formula; space group; case; experimental value; functional; calculated bandgap energy [eV]
FePd; P63/mmc; -; -; PBEsol; 0.00
AlInGaTe2S2; Pm; -; -; HSE06; 0.00
(0001)-oriented corundum-type In₂O₃ surface; R-3c, #167; 9.8 Å thick layer; bulk In2O3 (corundum (α), R-3c): optical gap 3.7 eV; HSE06@PBE; 2.65
orthorhombic ordered W₀.₅Mo₀.₅Se₂; Pmma, #51; free-standing 2D crystal, thickness of 3 layers; W0.5Mo0.5Se2 (monolayer, P63/mmc): optical gap 1.57 eV (monolayer, 300 K, photoluminescence); PBE+D3(BJ); 0.96
hexagonal Lu₅Sc₃Te; P-62m, #189; -; -; PBE; 0.00
monoclinic SnPtS₂Se₂; Pm, #6; free-standing 2D crystal, thickness of 3 layers; -; HSE06@PBE; 1.27
CdI2-type PtSe₂; -; free-standing 2D crystal, thickness of 2 layers; PtSe2 (layered 1T, P-3m1): band gap 0.6 eV (few layers, 2 layers, scanning tunneling spectroscopy); PBE+D3(BJ); 0.21
SrGaSiH; P3m1; -; -; HSE06@PBE; 0.98
monoclinic ordered Hf₀.₅Ti₀.₅O₂; P2/c, #13; -; Hf0.5Ti0.5O2 (orthorhombic, Pbcn): optical gap 3.42 eV (film, as deposited, indirect allowed transition, XPS Hf:Ti 0.48:0.52, optical absorption); PBE0; 5.27
tetragonal BaO2; I4/mmm; (001) surface, 6.9 Å film; -; HSE06@PBE; 4.17
monoclinic WMoS₂Te₂; Cm, #8; free-standing 2D crystal, number of layers: 1; -; HSE06@PBE; 1.55
monoclinic ordered Mg₀.₅Zn₀.₅Cl₂; C2/m, #12; free-standing 2D crystal, number of layers: 1; -; PBE0@PBE; 6.88